Computed values

According to DFT-LDA, hexagonal GeSe (#194) has a compression modulus of 65 GPa. Experiment gives GeSe (Pnma) a bulk modulus of 37.9 GPa.
At the r2SCAN meta-GGA level, orthorhombic MnFePtNi (#65) (external pressure of 4.5 GPa) shows an average DOS within approximately ±0.2 eV of the Fermi level of 0.739 states/eV per atom, a spin polarization near the Fermi level of -5.75 % and a maximum spin magnetic moment on a single atom of 2.994 μ_B.
According to TPSS, monoclinic Cd4HfSnO8 (#10) (remark: doubtful) has a hole eff. mass (directional harmonic avg.) of 1.446 m_0.
According to DFT (PBE), a sheet of MgI2 has an average in-plane Young's modulus Y2D of 27.83 N/m.
According to PBE+D3(BJ), rhombohedral Sb2Se3 has an elastic stiffness constant C44 of 30.87 GPa.
At the DFT (PBE) level, tetragonal AgInSe2 shows a lowest zone-center optical phonon frequency (negative if imaginary) of 28.13 cm⁻¹.
At the SevenNet-l3i5 (machine-learned potential) level, Ta2WMo3 (Amm2) shows an average volume per atom of 17 A^3/atom.
At the DFT (PBEsol) level, cubic Au2S (#224) (external pressure of 1.5 GPa) shows a lowest zone-center optical phonon frequency (negative if imaginary) of 11.49 cm⁻¹.
At the MACE-MPA-0 (machine-learned potential) level, monoclinic Al6N5P (#8) (remark: without LO-TO splitting) shows a highest optical phonon frequency at Γ of 755 cm⁻¹.
According to revTPSS, VMoN2 (P-3m1) (+1.2% biaxial strain in the (0001) plane) has an average DOS within approximately ±0.2 eV of the Fermi level of 0.477 states/eV per atom and an average vF of 4.826 10⁵ m/s.
At the r²SCAN+rVV10 level, trigonal YAl4GaN6 (#156) (remark: doubtful) shows a me* of 0.38 m_0.
According to vdW-DF-C09, orthorhombic IrCu (#65) has an average DOS within approximately ±0.2 eV of the Fermi level of 1.067 states/eV per atom and an average vF of 3.815 10⁵ m/s.
According to r²SCAN+rVV10, L12 MnNi3 (#221) has an average DOS within approximately ±0.2 eV of the Fermi level of 0.466 states/eV per atom, a spin polarization near the Fermi level of -25.02 % and a maximum spin magnetic moment on a single atom of 3.554 μ_B. Measurements on MnNi3 (Pm-3m) find an ordered moment of 3.2 μB (for Mn, ordered alloy).
According to MACE-MPA-0 (machine-learned potential), trigonal TaTi2CN2 (#156) has an E_form of -1.0 eV per atom.
At the DFT (PBE) level, Au9HgSn2 (C2) (+1% biaxial strain in the (001) plane) shows an average volume per atom of 19 A^3/atom.
According to MS2, hexagonal ThCu2H2 (#191) has an E_form of -0.3 eV per atom.
At the DFT (PBE) level, NbZrO4 (P4/mmm) shows an average volume per atom of 11 A^3/atom.
According to DFT-LDA, trigonal CoAuCu2Sn4 (#156) (external pressure of 3 GPa) has an average DOS within approximately ±0.2 eV of the Fermi level of 0.380 states/eV per atom.
At the DFT (PBE) level, Cd4SSeTe2 (Pm) (at 1.5 GPa) shows a distance from Cd to its farthest first-shell neighbor of 2.831 Å and a volume change of -3.340 %.
At the SevenNet-0+D3(BJ) (machine-learned potential) level, tetragonal Ba2S3 (#109) (+1.5% [001] uniaxial strain) shows a ΔE vs. the undeformed cell of 1.009 meV/atom and a uniaxial stress (tension positive) of 0.741 GPa.
According to r2SCAN meta-GGA, inverse perovskite La3InN (under biaxial strain of -1% in the (001) plane) has an average DOS within approximately ±0.2 eV of the Fermi level of 0.439 states/eV per atom, a ΔE vs. the undeformed cell of 2.644 meV/atom and an average in-plane stress (tensile positive) of -1.562 GPa.
At the EAM (force field) level, orthorhombic TiTaAl4 (#22) shows a lowest zone-center optical phonon frequency (negative if imaginary) of 47.23 cm⁻¹.
According to DFT (PBEsol), rhombohedral SrHgTe2 (#166) has an average volume per atom of 32 A^3/atom.
According to EAM (force field), L11 NiCu (R-3m) (-3.6% biaxial strain in the (0001) plane) has a ΔE vs. the undeformed cell of 36.51 meV/atom and an average in-plane stress (tensile positive) of -15.59 GPa.